Computed values

the CoW6Ti3(105) surface (P4/mmm) was studied in r²SCAN, where its work function φ equals 4.66 eV. Within r2SCAN+rVV10, Sn3Bi2Se3 (Pm-3m) is found to have an atomic volume of 28.2 Å³ per atom. MgCoTe3 (Pmn21) was studied in r2SCAN+rVV10, where its crystallographic density D_x equals 6.45 g/cc, its ΔE vs. competing phases equals 53 meV atom⁻¹, its E_coh equals 3.34 eV/atom and its N(E_F) equals 0.19 per eV per atom. MoZr3N5 (P21/m) was studied in r²SCAN, where its atomic volume equals 11.8 Å³ per atom. Within r2SCAN+U, InFeCoO4 (R3m) is found to have a B_0 of 173 GPa. Within r²SCAN, Ru2SrO4 (I41/amd) is found to have a site magnetic moment (max.) of 1.25 μB and a saturation magnetic polarisation J_s of 0.46 T. Within r²SCAN, Y2Sr3Sb4 (P1) is found to have an E_f of -1.25 eV/atom. Within PBEsol+DMFT at 600 K, VMn4O10 (P42/mnm) (double counting: following, kelvin: 600) is found to have a smaller of the magnetic-ion shares of the valence and conduction band edge states in DMFT, taken as 0 when no gap exists or a wide band sets it of 59 %. Within r2SCAN+U, ZrMnO3 (R-3) is found to have a B_0 of 156 GPa. Within r²SCAN, BeMgO2 (P3m1) is found to have a net magnetization of 0.00 μB/atom. Within HSE06, BN2 (Pa-3) is found to have a computed energy band gap of 0.00 eV. Within r²SCAN, lanthanum monofluoride (P-3m1) (without spin polarization) is found to have an E_f of -2.68 eV/atom. In the lab, Ca2Os2O7 (Imma) shows a volume of 12.22 Å³/atom (diffraction). Within r²SCAN, Ca2Os2O7 (Fd-3m) is found to have an atomic volume of 12.2 Å³ per atom. Measurements on NiB (Cmcm) find a formation enthalpy of -46.4 kJ/mol, or -0.24 eV/atom (orthorhombic, 298 K). CrB-type nickel monoboride was studied in r²SCAN, where its E_f equals -0.24 eV/atom. Within r²SCAN, Pd6RhFe (Fm-3m) is found to have a B_0 of 194 GPa. Cs2Fe2HfO11P2 (P321) was studied in HSE06, where its site magnetic moment (max.) equals 3.65 μB, its saturation magnetic polarisation J_s equals 0.00 T and its energy change from FM to the most stable non-FM ordering equals -333 meV per magnetic atom. Within r2SCAN+rVV10, CrMnAsF (Pmmn) is found to have an atomic volume of 14.3 Å³ per atom. Zn2Gd2O5 (Pbcn) was studied in r²SCAN, where its net magnetization equals 0.00 μB/atom. Within r2SCAN+DMFT at 600 K with a fixed double counting, Co5Y2LuCa2C5 (P-4m2) (double counting: fixed, bands: r2scan, kelvin: 600) is found to have a smaller of the magnetic-ion shares of the valence and conduction band edge states in DMFT, taken as 0 when no gap exists or a wide band sets it of 0.00 %. the Fe3MnSi4(11-20) surface (R3) was studied in r²SCAN, where its surface energy per unit area equals 1.98 J/m^2. Within r²SCAN, the (112) surface of D022 TaPt3 (I4/mmm) is found to have a surface energy per unit area of 2.06 J/m^2. K2NiC25NPF10 (P1) was studied in r2SCAN+rVV10, where its ΔE vs. competing phases equals 89 meV atom⁻¹. lithium ozonide (P42nm) was studied in r2SCAN+rVV10, where its site magnetic moment (max.) equals 0.29 μB, its saturation magnetic polarisation J_s equals 0.00 T and its energy change from FM to the most stable non-FM ordering equals -4 meV per magnetic atom. NbBiO3 (P21) was studied in r2SCAN+rVV10, where its E_f equals -2.20 eV/atom. Within r2SCAN+U, ZrNi2ZnO5 (Cmcm) is found to have a net magnetization of 0.00 μB/atom. Within r²SCAN, Ti4Cr2C5As (P63/mmc) is found to have an atomic volume of 10.8 Å³ per atom. InY4N5 (R3m) was studied in r²SCAN, where its net magnetization equals 0.00 μB/atom. Within r2SCAN+U, copper metasilicate (Pmma) (remark: with a gain too small to trust) is found to have a spin-spiral rotation angle per unit length of 240 ° per nm, a pitch length of the magnetic spiral of 15 Å and a canting angle from collinear alignment of the spin spiral's closest spins that rotate relative to each other of 68 deg. sinoite (disilicon dinitride oxide) was studied in HSE06, where its computed energy band gap equals 6.68 eV. Ag2TaSbO6 (R-3) was studied in r²SCAN, where its net magnetization equals 0.00 μB/atom. Within r²SCAN, Sn2Mo3Ti (P4/mbm) is found to have a crystallographic density D_x of 8.38 g/cc, a ΔE vs. competing phases of 150 meV atom⁻¹, an E_coh of 4.66 eV/atom and a N(E_F) of 0.61 per eV per atom. Cr2MnO8 (P-3) was studied in r2SCAN+U+rVV10, where its B_0 equals 31 GPa.